InGa2P3 (P63mc) / HSE / calculated smallest valence-to-conduction band gap at the same k-point: 1.730 eV
Ba2ScTaO6 (Fm-3m), constrained to the Ba2FeTaO6 lattice / GGA-PBEsol / calculated smallest valence-to-conduction band gap at the same k-point: 3.191 eV; vs observed: unstrained Ba2ScTaO6 (Fm-3m): band gap = 4.66 eV (powder, diffuse reflectance)
Ba2GaSbO6 (Fm-3m) / mBJ / calculated smallest valence-to-conduction band gap at the same k-point: 2.143 eV
Fr2KSbH2F4 (I4/mmm) / HSE / calculated smallest valence-to-conduction band gap at the same k-point: 2.982 eV / hole effective mass m_h* harmonically averaged over directions: 1.077 m_0 / G_H: 13.05 GPa / aggregate Young's modulus Y (VRH): 33.09 GPa / C11: 45.87 GPa / C12: 23.06 GPa
BeCdSe2 (P-4m2), +0.5% isotropic strain within the (001) plane / B3PW91 / calculated smallest valence-to-conduction band gap at the same k-point: 2.824 eV
SnS2 (Pbcn) / HISS+SOC / calculated smallest valence-to-conduction band gap at the same k-point: 0.399 eV; vs observed: SnS2 (P-3m1): smallest direct gap = 2.88 eV (optical measurement)
SeOF2 (P1), at a pressure of 2 GPa / B3LYP / calculated smallest valence-to-conduction band gap at the same k-point: 5.652 eV
ordered GaTe0.5S0.5 (R3m), at a pressure of 1 GPa / mBEEF / calculated smallest valence-to-conduction band gap at the same k-point: 0.984 eV
α-SnS (Pnma), -1.5% biaxial strain in the (001) plane / HSE / calculated smallest valence-to-conduction band gap at the same k-point: 1.618 eV / E_strain: 1.377 meV/atom / half-trace of the in-plane stress tensor (compression negative): -0.596 GPa; vs observed: unstrained SnS (Pnma): smallest direct gap = 1.23 eV (20 K, photoreflectance)
Mg2Si (Fm-3m), at 1.5 GPa / LDA (remark: doubtful: the gap is so narrow that the bands may be crossed or inverted) / calculated smallest valence-to-conduction band gap at the same k-point: 2.123 eV; vs observed: Mg2Si (Fm-3m) at ambient pressure: smallest direct gap = 2.17 eV
chalcopyrite LiInTe2 (I-42d) / r2SCAN+D3(BJ) / calculated smallest valence-to-conduction band gap at the same k-point: 1.973 eV; vs observed: band gap = 1.46 eV (chalcopyrite)
SnGeSiO6 (P312), (0001) in-plane biaxial strain of -4.5%, no out-of-plane cell relaxation / HSE / calculated smallest valence-to-conduction band gap at the same k-point: 6.055 eV / E_strain: 88.84 meV/atom / half-trace of the in-plane stress tensor (compression negative): -36.66 GPa
two-layer pseudowollastonite (CaSiO3) (C2/c), -1% biaxial strain in the (001) plane / LDA / calculated smallest valence-to-conduction band gap at the same k-point: 4.843 eV
ordered ZnSe0.6Te0.4 (Imm2) / M08-SO / calculated smallest valence-to-conduction band gap at the same k-point: 3.485 eV
ordered MgSe0.5Te0.5 (P3m1) / B1WC / calculated smallest valence-to-conduction band gap at the same k-point: 2.628 eV
AgInGa4S4Se4 (P-42m), strained +0.75% in shear between [110] and [001] / r²SCAN / calculated smallest valence-to-conduction band gap at the same k-point: 1.119 eV
ordered In0.625Al0.375P (Cm) / DSH / calculated smallest valence-to-conduction band gap at the same k-point: 2.315 eV
Ac4N2Te3 (C2/m) / r2SCANh / calculated smallest valence-to-conduction band gap at the same k-point: 1.949 eV
TiSn3S8 (R-3m) / HSE / calculated smallest valence-to-conduction band gap at the same k-point: 1.489 eV
TiNBr (R-3m), uniaxial strain ε = -1% along [11-20] / DD-RSH-CAM / calculated smallest valence-to-conduction band gap at the same k-point: 2.781 eV
LiIrSe2 (P-3m1), constrained to the LiIrS2 lattice / HSE / calculated smallest valence-to-conduction band gap at the same k-point: 1.852 eV
Pt4ZrS5Se5 (P3m1) / HISS / calculated smallest valence-to-conduction band gap at the same k-point: 1.475 eV
CaGeTe2 (Pm) / optB86b-vdW / calculated smallest valence-to-conduction band gap at the same k-point: 1.123 eV
Li2BaTiO4 (I-42m), [001] axis strained by +1.5%, remaining dimensions unchanged / HSE / calculated smallest valence-to-conduction band gap at the same k-point: 6.189 eV